Simulation summary

rhombohedral ordered Cd$_{0.2}$Zn$_{0.8}$Se (space group R3m), (0001) in-plane biaxial strain of -1.5% by revM11 (remark: doubtful: the k-mesh, or the interpolation on it, may be too coarse) -> computed lowest direct bandgap 7.703 eV; vs measured: Cd0.2Zn0.8Se (alloy, zincblende, F-43m): band gap = 2.37 eV (film, 300 K, spectroscopic ellipsometry)
anti-CdI2-type Ti2O (space group P-3m1), -2% uniaxial strain along [1-100] by r2SCAN -> lowest Γ-point phonon frequency excluding acoustic modes (imaginary reported as negative) 172.2 cm-1
orthorhombic Y$_2$LuN$_3$ (space group Imm2) by AM05 -> conduction-band effective mass 0.33 mₑ
Nb4CN (space group I-4m2) by PET-OMAD-S (machine-learned potential) -> volume per atom 13.7 Å3/atom
orthorhombic TiNbSi$_4$ (space group Amm2) by LAK -> formation energy from the elements -0.38 eV per atom
hexagonal InZrHf (space group P6$_3$/mmc) by BEEF-vdW -> DOS within ~0.4 eV of E$_F$ 1.025 states/eV per atom, frequency of the highest optical mode at Γ in the computed cell 168.0 cm-1, ΔH$_{mix}$ relative to Zr$_2$In (P63/mmc) and Hf$_2$In (P63/mmc) 4.103 meV atom⁻¹
rhombohedral CuLaO$_3$, uniaxially strained by +2.4% along [11$\bar{2}$0] by r2SCAN -> lowest Γ-point phonon frequency excluding acoustic modes (imaginary reported as negative) 70.34 cm-1
rhombohedral CoYH$_6$ (space group R$\bar{3}$m) by HSE06 -> computed lowest direct bandgap 3.479 eV
rhombohedral In$_3$Ga$_2$B$_2$Bi$_7$ (space group R3m) by r2SCAN (remark: without LO-TO splitting) -> highest optical phonon frequency at Γ 453 cm-1
Hf2WPt (space group Fm-3m) by HSEsol -> DOS within ~0.2 eV of E$_F$ 0.216 states/eV per atom, mean carrier speed at the Fermi energy 4.394 10⁵ m/s
cubic BaKSb (space group F$\bar{4}$3m) by r2SCAN+D4 -> static dielectric constant 8.9
tetragonal MoNaLiSe$_4$ (space group I$\bar{4}$) by HSE06 -> computed VBM–CBM gap 1.72 eV
orthorhombic CO$_2$ (space group Pnma) by HSE06+D3 -> lowest Γ-point phonon frequency excluding acoustic modes (imaginary reported as negative) 46.60 cm-1
triclinic ordered InI$_{0.5}$Br$_{0.5}$ (space group P$\bar{1}$) by r2SCAN+D3(BJ) (remark: doubtful: it relaxed to a cell whose proportions differ from the given one's by over 8%) -> G$_{Hill}$ 6.96 GPa, E$_{VRH}$ 17.94 GPa, Poisson's ratio (Voigt–Reuss–Hill average) 0.289
PbCO2Cl (space group C2/m), +2% biaxial strain in the (010) plane by HSE06 -> computed lowest direct bandgap 4.418 eV
orthorhombic In$_3$TlBr$_4$ (space group Cmmm) by r2SCAN+SOC (remark: doubtful) -> hole eff. mass (directional harmonic avg.) 0.294 mₑ
Mg3V2O8 (space group Cmce), -1% biaxial strain in the (001) plane by HSE06 -> computed VBM–CBM gap 5.13 eV; vs measured: unstrained Mg3V2O8 (Cmce): optical gap = 3.85 eV (fundamental absorption boundary, optical absorption)
ScAl3N4 (space group Amm2), -2.4% uniaxial strain along [010] by PBEsol -> computed lowest direct bandgap 3.132 eV
cubic AlIr$_2$Si (space group Fm$\bar{3}$m) by r2SCAN (remark: without LO-TO splitting) -> highest optical phonon frequency at Γ 330 cm-1
tetragonal InPt$_2$W (space group P4/mmm) by HSE06 -> DOS within ~0.2 eV of E$_F$ 0.430 states/eV per atom, G$_{Hill}$ 57.16 GPa, E$_{VRH}$ 157.6 GPa, elastic tensor component C$_{11}$ 309.8 GPa, elastic tensor component C$_{12}$ 158.4 GPa, elastic tensor component C$_{13}$ 175.7 GPa
monoclinic Ti$_2$HfO$_6$ (space group Cm) by MVS -> hole eff. mass (directional harmonic avg.) 1.598 mₑ
Mg4Pt2InAl (space group P-6m2) by LDA -> DOS within ~0.2 eV of E$_F$ 0.312 states/eV per atom
monoclinic Al$_2$Ga$_2$Te$_5$Se (space group Cm) by MACE-MPA-0+D3(BJ) (machine-learned potential) -> volume per atom 27.4 Å3/atom
tetragonal Ni$_4$Pd$_3$Co (space group P4/mmm) by MACE-MPA-0 (machine-learned potential) -> elastic tensor component C$_{44}$ 113.5 GPa, Poisson's ratio (Voigt–Reuss–Hill average) 0.321, polycrystalline longitudinal elastic wave velocity v$_l$ 5.323 km/s, S-wave velocity of the polycrystalline material 2.735 km/s, Θ$_D$ (elastic) 390.5 K